Computed values

| Compound | Symmetry | System | Functional | Remark | Result | measured |
|---|---|---|---|---|---|---|
| tetragonal WO3 | P4/nmm, No. 129 | +4.5% shear strain between [100] and [001] | HSE06 | - | mean distance to the nearest neighbour 1.816 Å; shortest distance from W to its first shell of neighbours 1.739 Å; longest distance from W to its first shell of neighbours 1.893 Å | - |
| Al2B2P3N | P3m1, No. 156 | - | PBEsol | - | density of states within about 0.2 eV of the Fermi level 0.121 states/eV per atom; shear modulus (Hill average) 89.70 GPa; Young's modulus (Hill average) 220.7 GPa; elastic constant C11 250.9 GPa; elastic constant C12 67.15 GPa; elastic constant C13 64.51 GPa | - |
| strontium titanium vanadium oxide SrTiV2O8 | P-3m1, No. 164 | started as P-3m1 | PBEsol | - | energy of formation -2.7 eV per atom | - |
| Mg2Y3Al | P-3m1 | on the lattice of Mg2Y3In | WC | - | computed band gap 0.0 eV | - |
| W2VO6 | P42/mnm | - | HSE06 | without LO-TO splitting | top optical phonon 894 cm⁻¹ | - |
| Nb3InO9 | P6mm | - | r2SCAN | - | energy of formation -2.4 eV per atom | - |
| Cs-Rb-Cu-Sn compound CsRb3Cu2Sn2 | Pm, No. 6 | - | N12 | - | density of states within about 0.2 eV of the Fermi level 0.718 states/eV per atom | - |
| C3IN | P2_1/m, No. 11 | - | rev-vdW-DF2 | - | mean electron mass 0.78 electron masses | - |
| Ti-Mn-Fe-Mo compound Ti10Mn8FeMo | I4/mmm, No. 139 | - | PBEsol | doubtful | density of states within about 0.4 eV of the Fermi level 1.264 states/eV per atom | - |
| SrCF | C2/m, No. 12 | -3% biaxial strain in the (001) plane | G0W0+BSE | - | binding energy of the lowest direct exciton 1.480 eV; energy of the lowest bright exciton 5.752 eV; refractive index at 589 nm with excitons 1.690 | - |
| cesium manganese oxide CsMnO2 | Fd-3m, No. 227 | - | r2SCAN | - | density 4.641 g/cm³; mean distance to the nearest neighbour 2.280 Å; lattice constant a 8.569 Å; mean distance from the Mn site to its 4 nearest neighbours 1.855 Å | - |
| Mo4S6TeSe | Pm | - | r²SCAN+D3(BJ) | - | density 5.689 g/cm³; mean distance to the nearest neighbour 2.440 Å; lattice constant a 5.587 Å; lattice constant b 3.230 Å; lattice constant c 12.79 Å; β of the conventional cell 98.37 ° | - |
| Ta2SiSeTe | P3m1, No. 156 | -1% uniaxial strain along [1-100] | r²SCAN+D3(BJ) | - | lattice constant a 3.610 Å; lattice constant c 9.441 Å; density 9.243 g/cm³; mean distance to the nearest neighbour 2.585 Å; shortest distance from Te to its first shell of neighbours 2.823 Å; longest distance from Te to its first shell of neighbours 2.831 Å | - |
| rubidium silver bromide Rb2AgBr7 | I4/mmm, No. 139 | - | GW (G0W0@PBE) | - | computed band gap 1.7 eV | - |
| Na3AlF6 | I4/mmm | - | vdW-DF-cx | - | volume 15 Å³ per atom | Na3AlF6 (P21/c): volume 11.75 Å³/atom (diffraction) |
| C5H10CdN4O4S2 | P2_12_12_1, No. 19 | - | rVV10 | without LO-TO splitting | top optical phonon 3441 cm⁻¹ | - |